{"compound": "rhombohedral SrTaN2", "space_group": "R-3m", "method": "HSE06 hybrid DFT", "energy of formation [eV per atom]": -1.05}
{"compound": "orthorhombic MoBiAs", "space_group": "Cmc2_1", "method": "DFT (PBEsol)", "energy of formation [eV per atom]": 0.18}
{"compound": "rhombohedral NaAgF6", "space_group": "R-3", "system": "-1% [1-100] uniaxial strain", "method": "DFT (PBEsol)", "remark": "without LO-TO splitting", "top optical phonon [cm⁻¹]": 624}
{"compound": "TaNiSi", "space_group": "F-43m", "method": "MACE-MPA-0 (machine-learned potential)", "volume [Å³ per atom]": 14.9}
{"compound": "CdZn4SSe4", "space_group": "R3m", "method": "AM05", "volume [Å³ per atom]": 23.6}
{"compound": "tetragonal Sn2GeSi", "space_group": "I-42d", "method": "DFT-LDA", "energy of formation [eV per atom]": 0.09}
{"compound": "tetragonal HfTiNb2Ge2", "space_group": "I4mm", "method": "r2SCAN meta-GGA", "volume [Å³ per atom]": 17.6}
{"compound": "fergusonite YNbO4", "space_group": "C2/c", "method": "HSE06 hybrid DFT", "calculated smallest direct gap [eV]": 5.381, "experiment": "band gap 4.55 eV (monoclinic fergusonite, powder, UV-vis diffuse reflectance)"}